DFT results

Calculations on ZnAg [P4/nmm] with DFT-r2SCAN yield a cell volume per atom of 15.6 Å3/atom. As measured, ZnAg (Pm-3m) has a volume of 15.72 Å³/atom (diffraction).
With DFT-HSE06, we obtain for RhNi2Zn3 [P4/mmm] a formation energy per atom of -0.37 eV per atom.
Calculations on HfTiGa2 [P4/mmm] with DFT (LDA) yield a formation energy per atom of -0.50 eV per atom.
Calculations on Ba3CaFe2O9 [P-3m1] with vdW-DF-cx+U (remark: not the ground state) yield a magnetization M of 0.40 μ_B/atom.
With DFT-HSE06, we obtain for perovskite MgGeO3 [Pnma] a lowest zone-centre optic mode frequency (negative when imaginary) of -39.11 cm-1.
Calculations on SnZrSiGeO7 [P1] with DFT-r2SCAN yield a lowest zone-centre optic mode frequency (negative when imaginary) of 71.43 cm-1.
With DFT-r2SCAN, we obtain for CaLa3Pd2Zn4 [C2] a speed of sound (longitudinal, polycrystalline) of 3.727 km s⁻¹, an isotropic aggregate VS of 1.894 km s⁻¹ and a ΘD (elastic) of 223.2 K.
Calculations on NiAlF6 [C2/m] (on the lattice of PtAlF6) with DFT (LDA) yield a magnetization M of 0.12 μ_B/atom.